{"compound": "corundum-type V2O3", "space_group": "R-3c", "method": "PBE0", "computed min. direct gap [eV]": 2.94, "experimental value": "V2O3 (C2/c): band gap 0.6 eV (at an unstated temperature)"}
{"compound": "sphalerite-type copper(I) fluoride", "method": "RPBE", "volume [Å³/atom]": 15.5}